DFT results

compound; symmetry; case; method; remark; result; observed
Al2Ga2BP5; R3m; R3m order with 0% unlike pairs; BEEF-vdW; doubtful: it includes the strain energy of another functional's geometry; ΔE relative to the R3m ordered structure (43% unlike pairs) 0.806 meV per atom; -
RuIrO4; Pmn21; -; DFT-r2SCAN; -; computed bandgap energy 0.00 eV; -
Sc5Sb4Se; I4/m; [100] axis strained uniaxially by +1.5%; DFT-r2SCAN; -; "electronic DOS in a window of about ±0.2 eV centered on the Fermi energy 0.264 states/eV per atom; E_strain 2.087 meV per atom; uniaxial normal stress (compression negative) 1.838 GPa"; -
CCl3F3Si; C2/m; [100] axis strained uniaxially by +0.8%; SevenNet-l3i5+D3(BJ) (machine-learned potential); -; average volume per atom 21.6 A^3/atom; unstrained CCl3F3Si (C2/m): volume 21.24 Å³/atom (diffraction)
zinc-blende cadmium selenide; F-43m; +2.4% (110) biaxial strain, out-of-plane dimension fixed; AM05; -; conduction-band effective mass 0.05 m0; CdSe (F-43m): electron mass 0.119 m_e (film, doped, 10.5 nm, 4.2 K, cyclotron resonance)
2H-niobium disulphide; -; [11-20] axis strained uniaxially by +1%; r2SCAN+D3(BJ); -; average volume per atom 19.2 A^3/atom; -
AgHg5Cu; I4mm; -; DFT-HSE06; -; computed bandgap energy 0.00 eV; -
Sc2Mn4SiGeC2; Amm2; shear strain of +6.75% between the [100] and [001] directions; DFT (LDA); -; magnetization M 0.55 μ_B/atom; -